Computed values

| compound | symmetry | case | theory | energy of formation [eV per atom] | experiment |
|---|---|---|---|---|---|
| rocksalt tantalum carbide | Fm-3m | - | r2SCAN meta-GGA | -0.68 | formation enthalpy = -144.1 kJ/mol (compiled thermochemical value) |
| hafnium titanium oxide (Hf7TiO16) | P1 | spin polarization neglected | r²SCAN0 | -3.80 | - |